Crystal & Symmetry & System & Theory & Result & expt. \\
\hline
tetragonal SrTe2 & I4/mcm & - & HSE & theoretical lowest direct bandgap 2.05 eV & - \\
trigonal Pb2TeBr2 & P-3m1 & - & HSEsol & formation energy per atom -0.74 eV atom⁻¹ & - \\
orthorhombic CuLaBaS3 & Pnma & - & Boltzmann equation in the hybrid HSE06 & proportion of lattice thermal conductivity due to interband phonon tunnelling at 300 K (Boltzmann transport, HSE06) 12.05 %; highest-to-lowest directional ratio of lattice thermal conductivity κl at 300 K obtained by solving the BTE with HSE06 1.41; lowest principal lattice thermal conductivity κ_lat at T = 300 K with the HSE06 hybrid functional 1.61 W/m-K; mean relative phonon linewidth at 300 K (BTE, HSE06) 3.70 %; average κL at 300 K (HSE06, BTE) 1.87 W/m-K & - \\
Mg2Ge2AsP3 & C2 & - & G0W0 from r2SCAN (with r2SCAN's spin-orbit coupling added) & theoretical lowest direct energy gap at the G0W0 level including spin–orbit interaction 2.23 eV; lowest direct bandgap relative to the fundamental bandgap (one-shot GW with spin-orbit interaction) 0.00 eV & - \\
Hg2CdS3 & Cc & - & r2SCAN+rVV10 with the gap of HSE06, with independent particles & largest principal static electronic refractive index n(0) 2.73; single-oscillator energy E0 2.9 eV & - \\
tetradymite (Bi2Te2S) & R-3m & temperature: 300 & HSE06+D3 & relative contribution of four-phonon processes to the scattering of heat-carrying modes at 300 K, from the Boltzmann transport equation with HSE06 10.1 %; κ-weighted median phonon MFP (HSE06, BTE, 300 K) 20.4 nm & - \\
rhombohedral TaInMg2O6 & R3 & - & Boltzmann equation in the hybrid HSE06 & proportion of lattice thermal conductivity due to interband phonon tunnelling at 300 K (Boltzmann transport, HSE06) 4.10 %; highest-to-lowest directional ratio of lattice thermal conductivity κl at 300 K obtained by solving the BTE with HSE06 1.07; lattice thermal conductivity along the least conductive direction at 300 K (BTE, HSE06) 7.81 W/m-K; mean relative phonon linewidth at 300 K (BTE, HSE06) 1.76 %; average lattice thermal conductivity at 300 K (HSE06) 7.99 W/m-K & - \\
alpha-manganese orthogermanate & - & - & r2SCAN+U & ρ_calc 4.78 g/cm3; energy relative to competing phases -23 meV per atom & density 4.79 g/cm³ (α, olivine type, X-ray density) \\
triclinic TiAgF6 & P-1 & - & HSE & birefringence at 193 nm from the HSE06 band structure 0.176; n(193 nm, HSE06) 1.88 & - \\
orthorhombic SnZnHf5Sb2 & Cmcm & - & r²SCAN & bulk modulus B 128 GPa & - \\
rhombohedral Sn4As3 & R-3m & - & rev-vdW-DF2 & ρ_calc 6.47 g/cm3; energy relative to competing phases -30 meV per atom; DOS at the Fermi level 0.31 per eV per atom & - \\
orthorhombic LuLaS3 & Pnma & - & Boltzmann equation in r2SCAN & r2SCAN BTE coherent share of κ_lat at 300 K 10.97 %; ratio of maximum to minimum directional lattice thermal conductivity at 300 K from the Boltzmann transport equation with the r2SCAN functional 1.49; lattice thermal conductivity along the least conductive direction at 300 K (r2SCAN) 1.60 W/m-K; mean fractional phonon linewidth at T = 300 K from r²SCAN Boltzmann transport calculations 2.46 %; directionally averaged lattice thermal conductivity κL at 300 K from the r2SCAN phonon BTE 1.92 W/m-K & - \\
Sr3Ta4O12 & Im-3 & - & r²SCAN & formation energy per atom -3.23 eV atom⁻¹ & - \\
HgCdTeSe & I212121 & - & r2SCAN+rVV10 & total magnetic moment per atom 0.00 μB/atom & - \\
monoclinic Nb2CrMg2O8 & C2/c & - & r²SCAN & G 71 GPa; modulus of elasticity in tension 181 GPa & - \\
Ca5Ta4O15 & P-3c1 & - & HSE & formation energy per atom -3.14 eV atom⁻¹ & - \\
orthorhombic MgBi2O5 & Pbca & - & r²SCAN & volume per atom 14.0 Å³ per atom & - \\
β-Al2TiO5 & Cmcm & - & Boltzmann equation in the hybrid HSE06 & proportion of lattice thermal conductivity due to interband phonon tunnelling at 300 K (Boltzmann transport, HSE06) 7.72 %; mean relative phonon linewidth at 300 K (BTE, HSE06) 2.79 %; average κL at 300 K (HSE06, BTE) 11.43 W/m-K & thermal conductivity 2 W/(m K) \\
orthorhombic Sc3CO2 & Immm & - & r²SCAN & electron-phonon resistivity at 300 K 12.7 micro-ohm cm & - \\
orthorhombic NiPr & Cmcm & - & r²SCAN & volume per atom 22.2 Å³ per atom & volume 22.06 Å³/atom (diffraction) \\
tetragonal Pd6TaHf & P4/mmm & - & GGA-PBEsol & ρ_calc 13.58 g/cm3; energy relative to competing phases 33 meV per atom; DOS at the Fermi level 0.35 per eV per atom & - \\
cubic Y4Ge3 & I-43d & (310) surface & r²SCAN & surface formation energy 1.34 J/m² & - \\
tetragonal In2TeS4 & I4/m & - & r²SCAN & ρ_calc 4.31 g/cm3; energy relative to competing phases 43 meV per atom & - \\
orthorhombic In2CdGeN4 & Pmn21 & (110) surface & r²SCAN & surface formation energy 1.40 J/m² & - \\
ScVSi & P4/nmm & - & GGA-PBEsol & largest atomic magnetic moment 0.13 μB; magnetisation μ0M 0.08 T; absolute spin polarisation at the Fermi level 2 %; min(E_non-FM) − EFM 5 meV per magnetic atom & - \\
hexagonal ZnNi6Sb & P-6m2 & (11-20) surface & r²SCAN & surface formation energy 1.68 J/m² & - \\
Ga5P3Se3 & Pmm2 & (121) surface & r2SCAN+rVV10 & surface formation energy 0.90 J/m² & - \\
LaYO2(O2) & Cm & - & r2SCAN0 & theoretical electronic band gap 6.50 eV & - \\
monoclinic NbTa2Se2S4 & Cm & - & r2SCAN+rVV10 & total magnetic moment per atom 0.00 μB/atom & - \\
orthorhombic nickel(II) sulfate & Cmcm & - & r2SCAN+U & phonon mean free path at 50% cumulative lattice thermal conductivity at 300 K (BTE, r2SCAN+U) 26.9 nm; four-phonon scattering fraction for heat-carrying modes at 300 K from the Boltzmann transport equation with r2SCAN+U 7.4 %; r2SCAN+U isotope effect P = κ_pure/κ_nat − 1 on the lattice thermal conductivity at 300 K 1.8 % & - \\
tetragonal BeCdTe2 & I-42d & - & r²SCAN & bulk modulus B 49 GPa & - \\
monoclinic ZnMg2Te3 & Cc & - & r2SCAN's bands fitted to HSE06's (with spin-orbit coupling) & electronic band gap used (HSE06 hybrid functional, spin-orbit effects included) 2.57 eV & - \\